Calculated properties

orthorhombic Nb₂HfSi₆ (space group C222) / GGA-PBE / density of states within about 0.2 eV of the Fermi level: 0.227 states/eV per atom
orthorhombic NbW₃Se₈ (space group Imm2), at 2 GPa / PBE+D3(BJ) / volume: 19.4 Å³ per atom
2H-SiC, -0.8% biaxial strain in the (10-10) plane / revTPSS / hole mass (harmonic mean over directions): 0.735 m_e [observed: unstrained SiC (alpha, wurtzite, P63mc): hole mass = 1 m_e (300 K)]
rhombohedral MgSiCSe (space group R3m) / PBEsol+D3(BJ) / calculated band gap: 0.28 eV
ZrTiV2O8 (space group Cm) / GGA-PBEsol / largest spin moment on one atom: 0.643 μB
hexagonal InSe (space group P6₃/mmc) / HSE / calculated band gap: 0.00 eV [observed: InSe (R3m): band gap = 1.35 eV (at an unstated temperature, from exciton peaks in transmission)]
VMo3S6Se2 (space group Pm) / PBE+D3(BJ) / density: 5.419 g/cm³ / mean distance to the nearest neighbour: 2.393 Å / lattice constant a: 5.509 Å / lattice constant b: 3.180 Å / lattice constant c: 12.05 Å / β of the conventional cell: 90.34 °
Zn3SSe2 (space group I-4m2) / Stillinger-Weber (force field) (remark: without LO-TO splitting) / highest zone-center phonon frequency: 436 cm⁻¹
orthorhombic HfVTi₂O₈ (space group Cmm2), -1% biaxial strain in the (100) plane / GGA-PBEsol / largest spin moment on one atom: 0.871 μB / mean in-plane stress, positive in tension: -5.945 GPa
tetragonal Au₃In₃N₂Sb₂ (space group P4mm), on the lattice of Au3In3N2Bi2 / GGA-PBEsol / density of states within about 0.2 eV of the Fermi level: 0.437 states/eV per atom
orthorhombic VAsCl (space group Amm2), -4.5% biaxial strain in the (100) plane, other dimensions held / PBE+D3(BJ) (remark: doubtful: the cell may not be fully relaxed) / density of states within about 0.4 eV of the Fermi level: 0.651 states/eV per atom / largest spin moment on one atom: 0.850 μB / energy relative to the unstrained cell: 44.56 meV/atom / mean in-plane stress, positive in tension: -9.487 GPa
trigonal Nb₂CN (space group P3̄m1) / GGA-PBEsol / lowest optical phonon at the zone centre (negative if imaginary): 171.7 cm⁻¹
orthorhombic FeNiB (space group Amm2) / GGA-PBE / volume: 8.9 Å³ per atom
Y2ScInN4 (space group P2/m) / GGA-PBEsol / hole mass (harmonic mean over directions): 0.396 m_e / shear modulus (Hill average): 110.6 GPa / Young's modulus (Hill average): 275.3 GPa / Poisson's ratio (Hill average): 0.245 / longitudinal speed of sound in a polycrystal: 7.240 km/s
La2MnO4 (space group P42/ncm) / PBE+U / net magnetic moment: 0.00 μB per atom
Li2Be2AsSb (space group P-6m2) / PET-MAD-S 1.6 (machine-learned potential) / formation energy: -0.36 eV per atom
WC-type NbN (space group P6̄m2) / r2SCAN+rVV10 (remark: doubtful: it includes the strain energy of another functional's geometry) / energy relative to the rocksalt structure: -228.7 meV/atom
trigonal SnGe₂C (space group P3m1) / r2SCAN+rVV10 / volume: 18.3 Å³ per atom
B2 RuAl / LAK / density of states within about 0.2 eV of the Fermi level: 0.776 states/eV per atom / mean Fermi velocity: 5.696 10⁵ m/s
orthorhombic Hg₃SeTe₂ (space group C222) / PET-OMat-S (machine-learned potential) / energy relative to the I-4m2 order: -0.963 meV/atom
orthorhombic TiTaGe₂Si₂ (space group F222), -1.5% uniaxial strain along [100] / r2SCAN+rVV10 / density of states within about 0.2 eV of the Fermi level: 0.262 states/eV per atom
tetragonal MgS₃ (space group P4̄2₁m) / SCAN (remark: doubtful: it includes the strain energy of another functional's geometry) / formation energy: -0.61 eV per atom
trigonal Co₂NiAl₆ (space group P3̄m1) / vdW-DF-cx / calculated band gap: 0.00 eV
In4TeSeS2, sheet, -1% uniaxial strain in its plane, at right angles to a shortest lattice vector / SevenNet-0 (machine-learned potential) / energy relative to the unstrained cell: 0.384 meV/atom / uniaxial stress, positive in tension: -0.343 N/m
tetragonal ordered Ge₀.₂Si₀.₈C (space group I4̄m2), +1.6% biaxial strain in the (001) plane / DFT-LDA / volume: 10.8 Å³ per atom
CdMnCl₄, two-dimensional crystal, +1.2% biaxial strain in its plane / PBEsol+U / ionization potential: 7.40 eV
trigonal Ge₂SiC (space group P3m1), at 8 GPa / GFN1-xTB (tight binding) / volume: 17.4 Å³ per atom
bcc Be / GGA-PBEsol / density: 1.927 g/cm³ / mean distance to the nearest neighbour: 2.161 Å / lattice constant a: 2.495 Å / shortest distance from Be to another atom: 2.161 Å [observed: density = 1.806 g/cm³ (bcc, 1523 K), a = 2.55 Å (bcc)]
monoclinic ordered Ge₁.₅Si₁.₅N₄ (space group C2) / SevenNet-l3i5 (machine-learned potential) / lowest optical phonon at the zone centre (negative if imaginary): 170.5 cm⁻¹
rhombohedral MgZnSnGeO₆ (space group R3), at 4 GPa / MACE-MPA-0+D3(BJ) (machine-learned potential) / volume: 10.5 Å³ per atom
trigonal LuInGa₂O₆ (space group P3̄m1), -1% biaxial strain in the (0001) plane / PBE+D3 / volume: 12.0 Å³ per atom
trigonal VFeC (space group P3m1), +0.8% uniaxial strain along [0001] / GGA-PBEsol / volume: 9.8 Å³ per atom